Calculated properties

When the (110) surface of WMoSi4 [C2/m] (6.0 Å film) is calculated with MACE-MPA-0 (machine-learned potential), the surface energy γ is 2.2 J m-2.
We ran DFT-PBEsol on the Ga_Sn defect (site 2 of 2) in HfSn3O8 [#10] (1 out of 6) and found that its substitution energy E_sub is 1.7 eV.
When the (11-20) surface of TaCu [P-6m2] (9.8 Å film) is calculated with DFT-PBE, the calculated E_gap is 0.0 eV.
We ran PBE0 on ordered InP0.8As0.2 [#8] and found that its calculated largest energy gap near the Fermi level is 1.483 eV and its calculated gap between the highest occupied and lowest unoccupied levels is 1.483 eV.
When NaVO3 (Cc) is measured, the volume is 13.74 Å³/atom (diffraction). We ran DFT-PBE on alpha-sodium trioxovanadate(V) and found that its volume is 15 A^3/atom.
When a 2D form of ordered Sn0.5Ge0.5Sb2Se4 [#8] (1 ML) is calculated with PBE+D3(BJ), the mean nearest-neighbour distance is 2.774 Å, the vertical height h between the lowest and highest atoms is 10.61 Å, the unit cell dimension a is 4.000 Å and the b-axis lattice constant is 6.933 Å.
We ran MACE-MPA-0 (machine-learned potential) on the (010) MnNiP surface [#62] (6.9 Å thick film) and found that its surface energy γ is 1.8 J m-2.
We ran DFT-PBE on Al2MnCu [#123] and found that its ΔE_f is -0.2 eV per atom.
We ran DFT-PBE on the (100) LaTiSi2 surface [#31] (9.3 Å thick film) and found that its surface energy γ is 1.1 J m-2.
We ran SevenNet-0 (machine-learned potential) on TiNbSi4 [#11] and found that its K_0 is 147 GPa.
When the (110) surface plane of AlN (aluminum nitride) [#225] (8.6 Å thick film) is calculated with DFT-PBEsol, the surface energy γ is 3.4 J m-2.
We ran HSE06@PBE on ordered Al0.25Ga0.75P [#111] (ε_biaxial = +2.4%, strain plane (001)) and found that its calculated largest energy gap near the Fermi level is 1.898 eV and its calculated gap between the highest occupied and lowest unoccupied levels is 1.898 eV.